Computed values

Calculations on Sc3As2 [Pnma] with r2SCAN+D3(BJ) yield a density of states within about 0.4 eV of the Fermi energy of 0.713 states/eV per atom.
Calculations on Fe<sub>3</sub>Co<sub>2</sub>Ni<sub>3</sub> [P3m1] with PET-OMat-S (machine-learned potential) yield a heat of formation of 0.0 eV/atom.
Calculations on an Al-for-Co substitution (Al<sub>Co</sub>) (site 2 of 4) in Co<sub>3</sub>Cu [P-6m2] (16.7% Al) with MS-B86bl (remark: doubtful) yield a degree of spin polarisation around E<sub>F</sub> of -36.75 % and a cell spin magnetic moment of 7.61 Bohr magnetons.
Calculations on an Au-for-Ru substitution (Au<sub>Ru</sub>) in Sc<sub>2</sub>RuAgC [P4/mmm] (1 in 6) with HSE06 yield a density of states within about 0.4 eV of the Fermi energy of 0.343 states/eV per atom.
Calculations on a neutral Ca antisite on the Zn site (Ca<sub>Zn</sub>) in BaCa<sub>2</sub>ZnSe<sub>4</sub> [Cmcm] (32-atom cell, from the pure elements) with PBEsol yield a defect formation energy of -1.3 eV.
Calculations on a neutral S vacancy (site 3 of 3) in NbWS3Te [Pm] (36-atom cell, from the pure elements) with HSE06+D3(BJ) (remark: doubtful: it includes the strain energy of another functional's geometry) yield a defect formation energy of 3.8 eV.
With r2SCAN, we obtain for the MgLaRhGe<sub>2</sub>(100) surface [I-4m2] (6.2 Å film) a surface energy γ of 1.4 J/m2.
With HSE06, we obtain for LiSH [Ama2] a cell parameter a of 6.135 Å, a b-axis lattice constant of 5.584 Å, a lattice constant c of 5.517 Å, a mass per unit volume of 1.406 g/cm^3, a mean nearest-neighbour (NN) spacing of 1.722 Å and a mean nearest-neighbor distance d<sub>NN</sub>(S) of 1.339 Å. As measured, it has a = 6.157, b = 5.618, c = 5.515 Å (diffraction, on the paper's own axes). As measured, LiSH (P42/mmc) has a density of 1.38 g/cm³.
With HSE06, we obtain for Cd substituting for In (site 1 of 5) in In5Al2Sb7 [Cm] (1 in 15) (remark: doubtful: it includes the strain energy of another functional's geometry) a ΔE<sub>sub</sub> of 0.7 eV.
Calculations on a Sn-for-Ta substitution (Sn<sub>Ta</sub>) in Ta<sub>2</sub>O<sub>5</sub> [Pmmn] (12.5% Sn) with PBEsol (remark: doubtful) yield a cell spin magnetic moment of 0.303 Bohr magnetons and a maximum atom-resolved spin moment of 0.041 Bohr magnetons.
With r2SCAN, we obtain for Pd5Al2 [C2] a cell parameter a of 8.234 Å, a b-axis lattice constant of 12.17 Å and a lattice constant c of 8.289 Å.
Calculations on the TaRh<sub>3</sub>(10-10) surface [P6<sub>3</sub>/mmc] (9.5 Å film) with PET-OMat-S (machine-learned potential) yield a surface energy γ of 2.5 J/m2.
Calculations on a neutral Zr antisite on the Li site (Zr<sub>Li</sub>) (site 1 of 2) in Li<sub>2</sub>MnZrSe<sub>4</sub> [P2/m] (32-atom cell) with vdW-DF2 (remark: not the ground state) yield a density of states within about 0.4 eV of the Fermi energy of 0.224 states/eV per atom, a degree of spin polarisation around E<sub>F</sub> of -23.38 %, a cell spin magnetic moment of 18.8 Bohr magnetons and a maximum atom-resolved spin moment of 4.312 Bohr magnetons.
With PBEsol, we obtain for an Er-for-Sr substitution (Er<sub>Sr</sub>) (8-fold site) in SrHfO<sub>3</sub> [Cmcm] (25% Er) a calculated maximum gap around the Fermi energy of 0.953 eV and a calculated gap between the highest occupied and lowest unoccupied levels of 0.000 eV. As measured, undoped SrHfO3 (cubic perovskite, Pm-3m) has a band gap of 6.1 eV.
With r2SCAN, we obtain for Sn substituting for Ru (site 2 of 2) in 6H-BaRuO3 [P63/mmc] (1 in 6) a cell parameter a of 5.752 Å, a lattice constant c of 14.12 Å, a mean dopant–neighbour distance over the 6 closest atoms of 2.055 Å and an atomic volume change ΔΩ/Ω<sub>0</sub> of 2.150 %.
Calculations on the (010) surface of Mg3ZnO4 [Cm] (8.2 Å film) with MS-PBEl yield an electron affinity of 2.5 eV.